Calculated properties

BEEF-vdW predicts that ordered Hf0.5Zr0.5MoO5 [P-1, no. 2] has a theoretical band gap of 2.20 eV. PET-MAD-S 1.6 (machine-learned potential) predicts that Pb3ZnS4 [P4/mmm, no. 123] has an elastic stiffness c44 of 12.33 GPa, an isotropic Poisson ratio (VRH) of 0.304, a longitudinal wave velocity of the polycrystalline aggregate of 3.492 km/s, a vt (polycrystal) of 1.852 km/s and an elastic Debye temperature θD of 211.4 K. RPA@r2SCAN predicts that AlB7P6As2 [P3m1, no. 156] has a formation energy from the elements of -0.30 eV/atom. PBEsol predicts that Sn2ZrGe3Se12 [P1, no. 1] (remark: doubtful) has a direction-averaged hole mass mh (harmonic mean) of 1.898 m_e. rVV10 predicts that C38H22 [P21/c] (at 1 GPa) has an atomic volume of 9.6 Å3/atom. Experiment gives C38H22 (P21/c) at ambient pressure a volume of 10.64 Å³/atom (173 K, diffraction). rev-vdW-DF2 gives Ta2O5 [C2/m] a CBM effective mass of 0.45 m_e. PBEsol predicts that Pb2SnTi3O9 [P4/mmm] (at 6 GPa) has a direction-averaged hole mass mh (harmonic mean) of 0.407 m_e. vdW-DF gives ZrCdMg2 [P4/mmm, no. 123] an atomic volume of 22.2 Å3/atom. r2SCAN predicts that BaAg2SiO3Se [Cmm2] (+2% biaxial strain in the (100) plane, other dimensions held) (remark: doubtful) has a direction-averaged hole mass mh (harmonic mean) of 1.256 m_e. MS0 gives CClP [I4mm, no. 107] (at 1.5 GPa) a theoretical lowest direct band-gap energy E_dir of 3.377 eV. PET-OMat-S (machine-learned potential) gives Na3LaCl6 [R3, no. 146] a Voigt–Reuss–Hill shear modulus of 7.52 GPa, a Young's modulus E in the Hill approximation of 19.93 GPa, an elastic stiffness c11 of 29.77 GPa, an elastic stiffness c12 of 15.64 GPa, an elastic stiffness c13 of 13.70 GPa and an elastic stiffness c33 of 26.52 GPa. PBEsol predicts that YMn2Ga2 [P4/nmm, no. 129] has a formation energy from the elements of -0.17 eV/atom. MACE-MPA-0 (machine-learned potential) predicts that CrCu2 [Pnma, no. 62] (remark: not the ground state) has a Voigt–Reuss–Hill shear modulus of 43.22 GPa, a Young's modulus E in the Hill approximation of 114.2 GPa, an isotropic Poisson ratio (VRH) of 0.321, a longitudinal wave velocity of the polycrystalline aggregate of 4.610 km/s, a vt (polycrystal) of 2.368 km/s and an elastic Debye temperature θD of 337.0 K. r2SCAN predicts that PdAu3Ga6 [P3m1, no. 156] (at 8 GPa) has a unit-cell parameter a of 3.918 Å, a c of 12.89 Å, a D_calc of 10.81 g/cm³, an average nearest-neighbor distance ⟨dNN⟩ of 2.538 Å, a shortest center-to-vertex distance in the Pd coordination polyhedron of 2.482 Å and a distance from Pd to its farthest first-shell neighbor of 2.688 Å. MACE-MPA-0+D3(BJ) (machine-learned potential) predicts that La2Ti2O5Se2 [I4/mmm] (remark: without LO-TO splitting) has a highest-frequency Γ mode without LO–TO splitting of 823 cm^-1. r2SCAN gives Mg2C [Fm-3m, no. 225] a unit-cell parameter a of 5.415 Å, a D_calc of 2.536 g/cm³ and an average nearest-neighbor distance ⟨dNN⟩ of 2.345 Å. When Mg2C (Fm-3m) is measured, the density is 2.503 g/cm³ (cubic). GW (G0W0 from HSE06) gives C2F6Se [P21/m] a theoretical band gap of 6.68 eV. PBEsol gives RbAlSe2O8 [P-3m1, no. 164] (at 8 GPa) a CBM effective mass of 0.50 m_e. r2SCAN+rVV10 gives HfTiCr4 [Pmma] (-1.5% uniaxial strain along [100]) a theoretical band gap of 0.00 eV. r2SCAN predicts that Ti3NbCo2 [P4/mmm, no. 123] has an elastic stiffness c33 of 205.4 GPa, an elastic stiffness c44 of 69.48 GPa, an isotropic Poisson ratio (VRH) of 0.356, a longitudinal wave velocity of the polycrystalline aggregate of 5.988 km/s, a vt (polycrystal) of 2.835 km/s and an elastic Debye temperature θD of 390.4 K. HLE16 predicts that ordered Al2SiSe0.5S0.5 [P1, no. 1] has a CBM effective mass of 0.29 m_e. HSE06 predicts that Ga6N4PAs [P3m1, no. 156] (remark: doubtful: it includes the strain energy of another functional's geometry) has a formation energy from the elements of -0.27 eV/atom. PET-MAD-S 1.6 (machine-learned potential) predicts that Ti3Ta7 [C2/m, no. 12] has a Voigt–Reuss–Hill shear modulus of 19.27 GPa, a Young's modulus E in the Hill approximation of 55.06 GPa, an isotropic Poisson ratio (VRH) of 0.429, a longitudinal wave velocity of the polycrystalline aggregate of 3.422 km/s, a vt (polycrystal) of 1.209 km/s and an elastic Debye temperature θD of 156.8 K. r2SCAN gives W2RuCo3 [R-3m, no. 166] (at the lattice parameters of Nb2RuCo3) a spin polarization around the Fermi energy of -21.56 % and a largest atomic spin magnetic moment of 1.681 Bohr magnetons. MACE-MPA-0+D3(BJ) (machine-learned potential) predicts that ordered ZnGa1.5Al0.5O4 [R-3m, no. 166] has a formation energy from the elements of -2.20 eV/atom. LDA predicts that Nb2Pt [I4/mcm, no. 140] has a near-Fermi-level density of states (DOS, window half-width ≈ 0.2 eV) of 0.954 states/eV per atom. HSE06 predicts that ordered TiCoSi0.5Ge0.5 [P2_1/m, no. 11] (at 8 GPa) has a theoretical band gap of 0.00 eV. r2SCAN predicts that AuAlSe2 [I-42d, no. 122] has a lowest zone-center optical phonon frequency (negative if imaginary) of -29.22 cm^-1. HSE06 predicts that MnVSe3 [P2_1/m, no. 11] (+2.25% (001) biaxial strain) has a total magnetic moment per atom of 0.00 Bohr magnetons per atom. CAM-B3LYP predicts that LiCdI3 [C2/m, no. 12] (under uniaxial strain of +1.6% in the [100] direction) has a theoretical band gap of 6.78 eV. r2SCAN gives Ge2Sb2Se5 [Cm, no. 8] (under uniaxial strain of +1.5% in the [100] direction) (remark: doubtful: the cells may differ in a second way, such as a distortion that only some of them made, so their differences needn't come from the stated change) an energy difference ΔE with respect to the unstrained lattice of -0.026 meV/atom and an applied uniaxial stress (σ > 0 for tension) of -0.469 GPa. r2SCAN gives Zr6MnSn2 [P-62m] (at 8 GPa) a near-Fermi-level density of states (DOS, window half-width ≈ 0.2 eV) of 0.997 states/eV per atom.